monoclinic GaBr₂I (space group C2/m) by rev-vdW-DF2 (remark: without LO-TO splitting) => top optical phonon 162 cm⁻¹
orthorhombic InAlB₂P₄ (space group Pmm2), at a pressure of 2.5 GPa by HSE06 (remark: without LO-TO splitting) => top optical phonon 690 cm⁻¹
monoclinic Y₃Zn₂CdIn₆ (space group C2/m) by HSE06 (remark: without LO-TO splitting) => top optical phonon 186 cm⁻¹
tetragonal W₅Mo₄ (space group I4/mmm) by PBEsol (remark: without LO-TO splitting) => top optical phonon 251 cm⁻¹
tetragonal Cu₂ZnSnS₄ (CZTS) (space group I-4), +3% uniaxial deformation along [001] by SevenNet-l3i5 (machine-learned potential) (remark: without LO-TO splitting) => top optical phonon 313 cm⁻¹ [measured: unstrained Cu2ZnSnS4 (I-4): highest zone-centre phonon = 352 cm⁻¹ (single crystal, polarised Raman scattering)]
hexagonal Mo₃Ru₂Ni (space group P-6m2) by PBEsol (remark: without LO-TO splitting) => top optical phonon 253 cm⁻¹
tetragonal Sr₂PtZn (space group P4/mmm) by PET-OMAD-S (machine-learned potential) (remark: without LO-TO splitting) => top optical phonon 153 cm⁻¹
K2HfH6 (space group P-62m), +1.5% biaxial strain in the (0001) plane by PBEsol (remark: without LO-TO splitting) => top optical phonon 1382 cm⁻¹